First-principles data

LaHI2 (space group R3m) / PBEsol (remark: doubtful) / electron band mass: 0.99 m₀
GeSe2 (germanium diselenide) (space group I-42d), biaxial ε_∥ = +1.6%, (001) plane / DD-r²SCANH / calculated direct band gap: 3.179 eV [lab value: unstrained GeSe2 (P21/c): band gap 2.5 eV (crystalline)]
Ruddlesden–Popper Ti2Sr3O7, biaxial ε_∥ = +0.75%, (100) plane / r²SCAN / volume per atom: 13.1 Å³ per atom [lab value: unstrained Ti2Sr3O7 (I4/mmm): volume 12.92 Å³/atom (diffraction)]
Rh2USi2 (space group Fmmm) / r²SCAN / electronic density of states near the Fermi level (within about 0.4 eV): 0.628 states/eV per atom / largest single-site spin moment (m_max): 2.289 μ_B [lab value: Rh2USi2 (ThCr2Si2 type, I4/mmm): ordered moment 1.95 μB (for U)]
TiLa3Sb5 (space group P6_3/mcm) / HSE06 (remark: doubtful) / electronic density of states near the Fermi level (within about 0.4 eV): 0.247 states/eV per atom
CH7F5N6O2S (space group P-1), at 3 GPa / RS-DDH / calculated band-gap energy: 6.67 eV
La2N (space group P6_3mc) / OFR2 / electronic density of states near the Fermi level (within about 0.2 eV): 0.974 states/eV per atom
CuCoIrW (space group F-43m) / RPA@PBEsol (remark: doubtful: it includes the strain energy of another functional's geometry) / enthalpy of formation: 0.08 eV per atom
AlCuNi (space group Imma) / r²SCAN / electronic density of states near the Fermi level (within about 0.2 eV): 0.481 states/eV per atom
MnSrCl4 (space group P2/m) / M11 / calculated band-gap energy: 10.27 eV
AlInAs2 (space group P3m1), biaxial ε_∥ = -2%, (11-20) plane / GW (G₀W₀@r²SCAN) / calculated direct band gap: 1.683 eV
FeCoNi2 (space group Pmm2), +2.25% shear strain between [001] and [100] / PBEsol / net magnetic moment μ: 1.37 μB/atom
Ir2MnSm2 (space group C2/m) / PBEsol+DMFT / maximum dynamically screened moment of a d shell in the paramagnetic state: 3.411 μ_B / maximum equal-time d-shell moment: 3.602 μ_B
AuPd8Ge2 (space group C2/m), biaxial ε_∥ = +1.5%, (001) plane / r²SCAN / a: 14.38 Å / b: 4.059 Å / unit cell dimension c: 6.363 Å / mass density: 11.59 g/cc / avg. NN distance r_NN: 2.490 Å / minimum first-shell distance around Ge: 2.412 Å
Cu2ZnGeSe4 (copper zinc germanium selenide) (space group Fmm2) / PET-MAD-S 1.6 (machine-learned potential) / volume per atom: 21.8 Å³ per atom [lab value: Cu2ZnGeSe4 (I-42m): volume 21.73 Å³/atom (diffraction)]
anti-ReO3 copper nitride / PET-OMat-S (machine-learned potential) / compression modulus: 123 GPa [lab value: bulk modulus 114 GPa (powder, synchrotron X-ray diffraction in a diamond anvil cell)]